Calculated properties

PBEsol predicts that SrMgF4 (strontium magnesium tetrafluoride) (R-3m) has a heat of formation of -3.61 eV atom⁻¹.
When unstrained MnO (Fm-3m) is measured, the volume is 10.97 Å³/atom (diffraction). rigid-ion Morse (force field) gives MnO (manganous oxide) (I-4m2) ((001) plane strained biaxially by +1.5%) (remark: doubtful: it relaxed to a cell whose proportions differ from the given one's by over 8%) a cell volume per atom of 13.6 A^3/atom.